According to DFT (PBEsol), AlB2N3 (Cmc21) has a transverse wave speed c_T in a polycrystalline solid of 7.810 km s⁻¹ and a Debye temperature from elastic constants of 1331 K.
At the DFT (PBEsol) level, LaScO3 (P3m1) (on the lattice of LaYO3) shows a static k value of 30. Measurements on unstrained LaScO3 (Pnma) find a static permittivity of 30 (298 K).
At the PBE+D3(BJ) level, diantimony tritelluride (Pnma) (uniaxially strained by +2.4% along [001]) shows an E_strain of 2.149 meV per atom and a σ_uniaxial (tensile > 0) of 0.920 GPa.
At the r2SCAN meta-GGA level, Al7 Au3 Lu1 (R-3c) (uniaxially strained by -1% along [11-20]) shows a volume of 18 Å³ per atom. In experiments on unstrained Al7 Au3 Lu1 (R-3c), the volume is 17.52 Å³/atom (diffraction).
According to DFT (PBEsol), HfTi2GeO8 (Pmm2) has a volume of 12 Å³ per atom.
At the MACE-MPA-0 (machine-learned potential) level, Ir1 Ni1 (Imma) shows an enthalpy of formation of 0.1 eV per atom.
According to MACE-MPA-0 (machine-learned potential), Li1 O2 V1 (I4_1/amd) (uniaxial strain ∥ [110]: +2.4%, transverse dimensions constant) has an E_strain of 2.216 meV per atom and a σ_uniaxial (tensile > 0) of 2.907 GPa.
According to vdW-DF2, Al1 Cu1 Ru1 (F-43m) (remark: doubtful) has a longitudinal sound speed in the polycrystalline material of 4.495 km s⁻¹, a transverse wave speed c_T in a polycrystalline solid of 1.022 km s⁻¹ and a Debye temperature from elastic constants of 136.4 K.